Computed values

- AlSiP [P3m1, #156], ε$_{biax}$ = -1.5% in the (0001) plane: rSCAN cell volume per atom 20.0 Å3/atom
- CaY$_{2}$SnO$_{6}$ [R3, #146], ε$_{biax}$ = +1.5% in the (10$\bar{1}$0) plane: HSE cell volume per atom 14.1 Å3/atom
- Ca$_{2}$ZnGa [Fm$\bar{3}$m, #225]: r²SCAN cell volume per atom 24.3 Å3/atom
- BaCaZn$_{2}$Ge$_{2}$ [P$\bar{3}$m1, #164]: HSEsol cell volume per atom 23.8 Å3/atom
- SiS [Cmc21]: rev-vdW-DF2 cell volume per atom 22.2 Å3/atom
- Pd$_{2}$RhIn$_{3}$ [P$\bar{3}$m1, #164]: HSE12s cell volume per atom 17.0 Å3/atom
- Y$_{2}$TeSe$_{3}$ [P$\bar{4}$m2, #115]: r²SCAN cell volume per atom 24.6 Å3/atom
- AgSbF6 [R-3], at 6 GPa: PBEsol+D3(BJ) cell volume per atom 12.5 Å3/atom; vs measured: AgSbF6 (Ia-3) at ambient pressure: volume 14.93 Å³/atom (diffraction)
- BaPtSeO$_{6}$ [P312, #149]: MS1 cell volume per atom 14.7 Å3/atom
- IrCo$_{2}$Al$_{3}$ [P4/mmm, #123]: HSE (remark: doubtful) cell volume per atom 12.2 Å3/atom
- 3R-TaS$_{2}$ [R3m, #160], ε$_{biax}$ = +1% in the (0001) plane: optB88-vdW cell volume per atom 20.1 Å3/atom; vs measured: unstrained TaS2 (Fmm2): volume 35.06 Å³/atom (diffraction)
- Cu$_{2}$CdSnTe$_{3}$S [Cm, #8]: r²SCAN cell volume per atom 27.8 Å3/atom